| crystal | symmetry | method | remark | volume [Å³/atom] | experimental value |
|---|---|---|---|---|---|
| rhombohedral sodium yttrium fluoride (NaYF₄) | R3̄m, no. 166 | LDA | - | 12.8 | - |
| cubic Ba₄TeSe₃ | Pm3̄m, no. 221 | PBEsol | - | 37.2 | - |
| orthorhombic SrPd₃Pt₂ | Cmmm, no. 65 | PBEsol | - | 18.1 | - |
| Cs4SnPb3Br12 | Im-3m | PBEsol | - | 39.9 | - |
| VNbS4 | Cmmm | PBEsol | - | 18.2 | - |
| orthorhombic Nb₂AsP | Imm2, no. 44 | PBE | - | 16.9 | - |
| PbSnSe2 | P4/nmm | SevenNet-0 (machine-learned potential) | - | 29.1 | - |
| trigonal CdZnSe₂ | P3m1, no. 156 | PBEsol | - | 25.1 | - |
| Al2AsSb | P3m1 | PBEsol | - | 26.0 | - |
| tetragonal BTO | - | PBE+U | - | 13.3 | volume 12.85 Å³/atom (diffraction) |
| monoclinic ZrMoO₅ | Pm, no. 6 | MACE-MPA-0 (machine-learned potential) | - | 14.6 | - |
| face-centered cubic cobalt | - | MACE-MPA-0 (machine-learned potential) | - | 10.9 | volume 11.13 Å³/atom (diffraction) |
| orthorhombic titanium monosilicide (TiSi) | Cmmm, no. 65 | r2SCAN | - | 14.4 | - |
| tetragonal InPb₄Te₅ | I4/mmm, no. 139 | PET-OMat-S (machine-learned potential) | - | 34.7 | - |
| C49 TiSi2 | Cmcm | PBE | - | 14.4 | TiSi2 (Fddd): volume 14.14 Å³/atom (diffraction) |
| In3Sn2 | C2/m | PET-OMAD-S (machine-learned potential) | doubtful: it relaxed to a cell whose proportions differ from the given one's by over 8% | 26.0 | - |